Computed values

Rb2Co2NiS4 in Fmmm, Pd substituting for Ni, 1 in 4 | r²SCANh (remark: doubtful: the cells may be in different spin or electronic states, so their differences needn't come from the stated change) | theoretical widest gap in the density of states around E$_{F}$ 1.472 eV | theoretical E$_{gap}$ (HOMO-LUMO) 1.472 eV | largest local spin magnetic moment μ$_{spin}$ 1.097 μ_B
strontium orthostannate in Pbam | GW (G0W0 from PBEsol) | theoretical widest gap in the density of states around E$_{F}$ 4.047 eV | theoretical E$_{gap}$ (HOMO-LUMO) 4.047 eV; vs measured: Sr2SnO4 (Cmce): optical gap 4.6 eV (roughly, at an unstated temperature, by optical absorption)